DFT results

ZnTi₆Ge₃ [Cmcm]; r2SCAN meta-GGA; volume per atom: 16 Å³ per atom
CrV₅P₆O₂₄ [P1]; r2SCAN+U; volume per atom: 12 Å³ per atom
SrTm2O4 [Pnma]; r2SCAN meta-GGA; volume per atom: 14 Å³ per atom [observed: volume = 14.26 Å³/atom (diffraction)]
FrAg2Br3 [Cmcm]; r2SCAN+rVV10; volume per atom: 33 Å³ per atom
MgAu4Zn2Sn [R-3m]; r2SCAN meta-GGA; volume per atom: 18 Å³ per atom
Zn₄Cu₇Ge [P-1]; r2SCAN meta-GGA; volume per atom: 12 Å³ per atom
Ni₃Co₂Ti₄ [C2/m]; r2SCAN meta-GGA; volume per atom: 13 Å³ per atom
UPr₂S₅ [Pnma]; r2SCAN meta-GGA; volume per atom: 23 Å³ per atom
In₅Bi₃O₁₂ [Ia-3d]; r2SCAN meta-GGA; volume per atom: 15 Å³ per atom
ZnBa₂Ge₃ [P6₃/mmc]; r2SCAN meta-GGA; volume per atom: 28 Å³ per atom
In₂Ba₃Ge₃ [Cmcm]; r2SCAN meta-GGA; volume per atom: 31 Å³ per atom
Rb2LiAl3H12 [R-3m]; r2SCAN meta-GGA; volume per atom: 12 Å³ per atom